First-principles data

SOGGA gives Ga (No. 63) a near-Fermi-level density of states (DOS, window half-width ≈ 0.4 eV) of 0.345 states/eV per atom.

EAM (force field) gives Ag3 Mg3 Pt2 (No. 166) (1/1 superlattice) a compression modulus of 73 GPa.

DFT (PBEsol) gives Rh6 Sb1 Ta1 (No. 123) (1/1 superlattice) a near-Fermi-level density of states (DOS, window half-width ≈ 0.4 eV) of 0.673 states/eV per atom, a G_VRH of 134.4 GPa, an aggregate Young's modulus Y (VRH) of 343.4 GPa, a Poisson's ratio (Voigt–Reuss–Hill average) of 0.278, a longitudinal sound speed in the polycrystalline material of 5.772 km s⁻¹ and a transverse elastic wave velocity in the polycrystal of 3.201 km s⁻¹.

PET-OMAD-S (machine-learned potential) gives Ga1 Li2 Rh1 (No. 11) a compression modulus of 68 GPa.

DFT (r2SCAN) predicts that Mg1 Se1 Sn1 Te1 (No. 186) has a calculated energy gap of 1.0 eV.

DFT (r2SCAN) predicts that Au1 Y2 Zn1 (No. 51) has a near-Fermi-level density of states (DOS, window half-width ≈ 0.4 eV) of 0.631 states/eV per atom.

MACE-MPA-0 (machine-learned potential) gives Cr1 Fe1 Ir2 (No. 25) a formation energy of -0.1 eV per atom.

PET-OMat-S (machine-learned potential) gives Al1 Ga1 Pt2 Rh1 (No. 65) (2/2 superlattice) a V/N of 15 Å3/atom.

hybrid DFT (HSE06) predicts that C1 Ga1 Zr2 (No. 160) has a near-Fermi-level density of states (DOS, window half-width ≈ 0.4 eV) of 0.295 states/eV per atom.

DFT (r2SCAN) gives Ni1 Pd1 Sc2 (No. 123) (1/1 superlattice) a near-Fermi-level density of states (DOS, window half-width ≈ 0.4 eV) of 0.629 states/eV per atom.

hybrid DFT (HSE06) predicts that Ca2MoWO8 (I-4) (1 + 1 superlattice) has a V/N of 13 Å3/atom.

DFT (PBEsol) gives Ag2 Cd2 La1 P4 Sc1 (No. 156) (1/1 superlattice) a hole conductivity effective mass (directional harmonic mean) of 0.174 m_0.

DFT (PBEsol) predicts that Al5 Cu1 (No. 123) has a formation energy of -0.1 eV per atom.

As measured, Co1 In2 (Fddd) has a volume of 18.46 Å³/atom (diffraction). DFT (PBEsol) gives Co1 In2 (No. 140) a V/N of 18 Å3/atom.

rev-vdW-DF2 predicts that ZrPtSSe3 (Cm) has a V/N of 23 Å3/atom.

MACE-MPA-0 (machine-learned potential) predicts that In1 Ni1 Pt1 Y1 (No. 186) has a formation energy of -0.7 eV per atom.